First-principles data

Pb2HfZrO6 (P4/mmm), at 4 GPa
functional: HSE06@PBE
calculated smallest direct gap: 3.514 eV

Lu1 O3 Y1 (P3m1), in the unit cell of LaYO3
functional: r²SCAN
calculated smallest direct gap: 4.173 eV

Ga1 In1 N2 (P3m1)
functional: GW (G0W0@PBE)
calculated smallest direct gap: 0.933 eV
experimental value: In0.5Ga0.5N (alloy, wurtzite, P63mc): band gap = 1.75 eV (film, 295 K, optical absorption)

tungstia (Pm-3m), uniaxial [001] strain of +1.6%
functional: GW (G0W0@PBE)
calculated smallest direct gap: 2.120 eV
experimental value: unstrained WO3 (P21/c): smallest direct gap = 3.5 eV (direct optical gap, photoelectrochemical)

Ga1 N2 Sc1 (R-3m), uniaxial strain ∥ [0001]: +1.5%, transverse dimensions constant
functional: GGA-PBE
calculated smallest direct gap: 2.531 eV

Mo1 O12 W3 (I4mm), uniaxial strain ∥ [001]: +1.6%, transverse dimensions constant
functional: HSE06@PBE
calculated smallest direct gap: 1.985 eV

SnGeBi4Te8, sheet, +2% uniaxial strain along a shortest lattice vector
functional: WC
calculated smallest direct gap: 0.909 eV

Hg2Zn2SeSTe2 (P3m1), +3% uniaxial strain along [0001]
functional: B3LYP
calculated smallest direct gap: 0.818 eV